When Ta3Fe2Si [C2/m] is calculated with r2SCAN, the volume is 14.5 A^3/atom.
When PtMoO5 [P2_1/c] is calculated with r2SCAN+rVV10, the volume is 11.0 A^3/atom.
When BaZnSbTe4 [C2/m] is calculated with r2SCAN, the volume is 38.1 A^3/atom.
We ran r2SCAN+rVV10 on Ca2CuSb [Fm-3m] and found that its volume is 25.0 A^3/atom.
We ran r2SCAN+rVV10 on Be4P2S [R-3m] and found that its volume is 14.1 A^3/atom.
We ran r2SCAN on SrHfPtAu2 [Pnma] and found that its volume is 23.2 A^3/atom.
When MgSc2Te4 [C2/m] is calculated with r2SCAN+rVV10, the volume is 28.8 A^3/atom.
We ran r2SCAN on W4Zn3 [R-3m] and found that its volume is 15.2 A^3/atom.
When BaIn2Bi2 [R-3m] is calculated with r2SCAN+rVV10, the volume is 37.4 A^3/atom.
We ran r2SCAN on HfTiMoAu [P4/nmm] and found that its volume is 17.6 A^3/atom.
When Cs4BaI6 [R-3c] is calculated with SCAN, the volume is 54.5 A^3/atom.
Experiment gives B2O3 (P3121) a volume of 9.05 Å³/atom (diffraction). When B2O3 [Cc] is calculated with r2SCAN, the volume is 7.1 A^3/atom.
We ran r2SCAN+rVV10 on YMgPTe [Pnma] and found that its volume is 24.6 A^3/atom.
When ScS2 [P21/c] is calculated with r2SCAN+rVV10, the volume is 17.4 A^3/atom.
When Nb5Co4Ge [Cm] is calculated with r2SCAN, the volume is 14.6 A^3/atom.
When Ca2MoCu [Pmc21] is calculated with r2SCAN, the volume is 27.4 A^3/atom.
When CrAgAl2 [Pmm2] is calculated with r2SCAN, the volume is 15.4 A^3/atom.
We ran r2SCAN on NbOF [P-1] and found that its volume is 15.0 A^3/atom.
We ran r2SCAN on Cu2TiO5 [P1] and found that its volume is 11.2 A^3/atom.
We ran r2SCAN on Sr12Co5FeGa6As6O18 [C222] and found that its volume is 15.1 A^3/atom.
When NiPd13Cu18 [Fm-3m] is calculated with r2SCAN, the volume is 12.9 A^3/atom.
When AgZrO3 [P2_1/c] is calculated with r2SCAN, the volume is 12.4 A^3/atom.
We ran r2SCAN+rVV10 on YTaF8 [P2_1/c] and found that its volume is 12.6 A^3/atom.
When In2HfO5 [P2_1/c] is calculated with r2SCAN, the volume is 12.5 A^3/atom.
When CoPd2ZrO6 [Cm] is calculated with r2SCAN+U, the volume is 11.5 A^3/atom.
We ran r2SCAN+rVV10 on Bi3InTe6 [C2/m] and found that its volume is 34.1 A^3/atom.
We ran r2SCAN+rVV10 on ZnB4Sb3 [P1] and found that its volume is 18.9 A^3/atom.
We ran r2SCAN on MgB [Cmcm] and found that its volume is 12.3 A^3/atom.
We ran r2SCAN on Ca2WAl [P4/nmm] and found that its volume is 25.3 A^3/atom.
We ran r2SCAN+rVV10 on TaPd2Se4 [C2/m] and found that its volume is 21.1 A^3/atom.
We ran r2SCAN on Fe3IrCd [C2/m] and found that its volume is 14.6 A^3/atom.
When NbCuAu3As3 [Cm] is calculated with r2SCAN+rVV10, the volume is 17.8 A^3/atom.